1. K2P2Rb2Zn in R-3m: M06-2X theoretical energy band gap 2.9 eV
2. Ge$_2$H$_{12}$B$_2$N$_2$ in No. 14: optB88-vdW theoretical energy band gap 4.0 eV
3. Nb2Mo5W5 in P2/c, -0.5% biaxial strain in the (001) plane: HISS theoretical energy band gap 0.0 eV
4. K2MnF4 in I4/mmm: LDA+U theoretical energy band gap 2.3 eV
5. Ca5PdCu4 in P4/mmm: HISS theoretical energy band gap 0.0 eV
6. Nb3Au in Pm-3n, +3% biaxial strain in the (111) plane: PBEsol+SOC theoretical energy band gap 0.0 eV; vs experimental value: unstrained Nb3Au (Pm-3n): band gap = 0 eV (a metal, no gap)
7. Ge4SSeSn4Te6 in P-1: PBE0 theoretical energy band gap 1.0 eV
8. Hf3TiO8 in I-42m: DFT (PBEsol) theoretical energy band gap 3.4 eV
9. Cd3Mg3S2Te4 in P3m1: hybrid DFT (HSE06) theoretical energy band gap 1.3 eV
10. RbTlZn2Sb2 in P-3m1: hybrid DFT (HSE06) theoretical energy band gap 0.7 eV
11. Ga$_2$Ru in No. 123: WC theoretical energy band gap 0.0 eV; vs experimental value: Ga2Ru (Fddd): band gap = 0.36 eV (polycrystal, 95% dense, Arrhenius fit of resistivity above 500 K)
12. Ti$_4$O$_4$TeS$_3$ in No. 107, in the Zr$_4$O$_4$TeS$_3$ lattice: HSE06+D3(BJ) theoretical energy band gap 0.8 eV
13. HgCdS$_2$ in No. 33: TASK theoretical energy band gap 1.5 eV
14. Hf$_{13}$Ba$_2$O$_{22}$ in No. 64: N12-SX theoretical energy band gap 0.0 eV
15. plutonium diselenide in No. 129: PBEsol+SOC theoretical energy band gap 0.0 eV
16. Bi$_3$SbSe$_2$Te$_4$ in No. 6, -1% (010) biaxial strain: HSE06+D3 theoretical energy band gap 0.5 eV